{"formula": "VRu₂Hg", "sg": "Fm3̄m", "case": "under 10 GPa pressure", "xc": "PBEsol", "atomic volume [A^3/atom]": 14.2}
{"formula": "eta-Ti3N2", "sg": "R-3m", "xc": "SOGGA", "atomic volume [A^3/atom]": 10.9}
{"formula": "Ni5Pb", "sg": "R32", "xc": "HSE06", "remark": "doubtful", "atomic volume [A^3/atom]": 13.2}
{"formula": "Pd₃Au", "sg": "Cmmm", "xc": "LDA", "atomic volume [A^3/atom]": 14.8}
{"formula": "TaGe₂", "sg": "P4/nmm", "xc": "mBEEF", "atomic volume [A^3/atom]": 16.4, "experiment": "TaGe2 (P6222): volume = 15.79 Å³/atom (diffraction)"}
{"formula": "LaLuNb₂O₈", "sg": "Cm", "xc": "PBEsol", "atomic volume [A^3/atom]": 13.2}
{"formula": "SrScPO", "sg": "Pmc2₁", "xc": "LDA", "atomic volume [A^3/atom]": 22.4}
{"formula": "AlPt2Si2", "sg": "C2/m", "xc": "r2SCAN", "atomic volume [A^3/atom]": 16.1}
{"formula": "IrPS", "sg": "P213", "xc": "r²SCAN+D3(BJ)", "atomic volume [A^3/atom]": 15.0}
{"formula": "MgV₂O₅", "sg": "Cmcm", "xc": "PBEsol", "atomic volume [A^3/atom]": 12.6}
{"formula": "GeTe₂", "sg": "P6₃mc", "xc": "r²SCAN+rVV10", "atomic volume [A^3/atom]": 27.2}
{"formula": "Mg₂SrWO₆", "sg": "C2/m", "xc": "r2SCAN", "atomic volume [A^3/atom]": 13.3}
{"formula": "Cl₃F", "sg": "Cmc2₁", "case": "under 2 GPa pressure", "xc": "LDA", "atomic volume [A^3/atom]": 18.3}
{"formula": "Ca₂MgN₂", "sg": "C2/m", "case": "+0.5% (001) biaxial strain", "xc": "LDA", "atomic volume [A^3/atom]": 16.7}
{"formula": "Ta₂Nb₂CN₃", "sg": "Pmm2", "xc": "vdW-DF-cx", "atomic volume [A^3/atom]": 10.9}
{"formula": "ordered In₀.₅Ga₀.₅P", "sg": "R3̄m", "xc": "GFN1-xTB (tight binding)", "atomic volume [A^3/atom]": 24.7}